First-principles data

DFT-HSE06 run on Zn₅Al₂S₈ (space group I4̄m2) finished: calculated smallest direct band-gap energy E_g,dir = 3.63 eV
DFT-r2SCAN run on B11 TiAu (space group P4/nmm), (001) surface plane finished: r²SCAN adsorption energy E_ads of molecularly adsorbed H₂O = -0.28 eV
DFT-r2SCAN run on ScMgIr₂ (space group P4/mmm) finished: compression modulus = 168 GPa
DFT-r2SCAN run on Mg₂RhIn₅ (space group Cmcm), (131) surface plane finished: vacuum work function = 4.0 eV
DFT-r2SCAN run on Ti₂TaAlC₂ (space group P6₃/mmc) finished: net magnetic moment μ = 0.0 μ_B/atom
DFT-r2SCAN run on ZrNiIr (space group Imma) finished: net magnetic moment μ = 0.0 μ_B/atom
r2SCAN+rVV10 run on YSBr (space group Pmmn) finished: sliding barrier ΔE_slide = 5.66 meV/Å²
HSEsol run on Ge₃₈BiSb₇I₈ (space group R3) finished: net magnetic moment μ = 0.0 μ_B/atom
DFT-r2SCAN run on Sc₂Ir₂O₇ (space group Fd3̄m) finished: net magnetic moment μ = 0.2 μ_B/atom
DFT-HSE06 run on ZnRh₂O₄ (zinc rhodium oxide) (space group Fd3̄m) finished: calculated smallest direct band-gap energy E_g,dir = 2.90 eV [experimental value: band gap 2.2 eV (spinel, approximate value)]
DFT-r2SCAN run on Ta2Co3Si (space group P63/mmc) (remark: the magnetic order is undecided) finished: net magnetic moment μ = 0.1 μ_B/atom
r2SCAN+D4 run on ScSbS₃ (space group P2₁/m), (001) surface plane finished: E_surf = 0.1 J/m2
DFT-r2SCAN run on HfZn (space group Pm3̄m), (111) surface plane finished: vacuum work function = 4.0 eV
DFT-HSE06 run on InPO₄·H₂O (space group P1̄) finished: volume per atom = 10 Å^3/atom [experimental value: volume 10.28 Å³/atom (diffraction)]
HSE06, as a correction to r2SCAN+rVV10 run on Cu2HgSiSeS3 (space group Cm), (110) surface (remark: about 0.4 eV more on a face of like energy; a learned potential puts a cut that couldn't be used 0.12 J/m² lower) finished: E_vac − E_VBM (HSE06) = 5.53 eV, electron affinity (EA) from the HSE06 hybrid functional = 4.11 eV
r2SCAN+rVV10 run on K3GdBr6 (space group C2), (021) surface finished: E_surf = 0.2 J/m2
DFT-HSE06 run on Tl₂MgSe₂ (space group R3̄m) finished: calculated band-gap energy = 0.6 eV
DFT-HSE06 run on fergusonite neodymium niobate (remark: 4f levels left out) finished: calculated band-gap energy = 5.3 eV
r2SCAN+rVV10 run on Y3GeSe2 (space group Immm), (001) surface finished: E_surf = 1.0 J/m2
DFT-r2SCAN run on Ti₅N₄ (space group I4/m) (remark: the magnetic order is undecided) finished: largest atomic magnetic moment = 0.15 Bohr magnetons, saturation magnetic polarisation J_s = 0.00 T, abs((N_↑ − N_↓)/(N_↑ + N_↓)) at E_F = 0.00 %, E(lowest non-FM order) − E(FM) = -3 meV per magnetic atom
r2SCAN+rVV10 run on Cs₂Na₂Bi (space group R3̄m) finished: volume per atom = 57 Å^3/atom
G0W0@r2SCAN (with r2SCAN's spin-orbit coupling added) run on HgCdTeS (space group Pna2₁) finished: calculated G0W0+SOC direct band gap = 1.00 eV, calculated difference between the direct and fundamental band gaps (G0W0+SOC) = 0.00 eV
DFT-r2SCAN run on K₃Os₂O₈ (space group C2/m) finished: formation energy from the elements = -1.5 eV/atom
RPBE run on CaMgBi₂ (space group P4/nmm), (001) surface plane finished: hydrogen adsorption energy calculated with the RPBE functional = -0.80 eV
DFT-r2SCAN run on ScAuZn₄ (space group I4̄m2) finished: net magnetic moment μ = 0.0 μ_B/atom
DFT-r2SCAN run on LaNb₃O₉ (space group P2₁/m), (101̄) surface plane finished: IP = 7.1 eV
DFT-r2SCAN run on Mg2GaCr3S8 (space group R-3m) finished: formation energy from the elements = -1.2 eV/atom
DFT-r2SCAN run on arsenopyrite-type rhodium diantimonide, (100) surface plane finished: E_surf = 0.9 J/m2
DFT-r2SCAN run on MgIrO₄ (space group P2/c), (010) surface plane (remark: on (010), nearest to O) finished: DFT-r2SCAN reaction barrier for H₂ dissociation from the adsorbed molecular precursor = 0.78 eV
DFT-r2SCAN run on Ir2GaB (space group Cmcm) finished: formation energy from the elements = -0.3 eV/atom
DFT-HSE06 run on InAl₃As₄ (space group P4̄3m) finished: calculated smallest direct band-gap energy E_g,dir = 2.17 eV, calculated E_g (with SOC) = 2.04 eV
DFT-r2SCAN run on Sc₃₂Mg₁₆CO₁₅ (space group R3̄m), spin-paired calculation finished: ρ = 3.11 g/cm3, E_coh per atom = 4.74 eV/atom, density of states at the Fermi level = 0.604 per eV per atom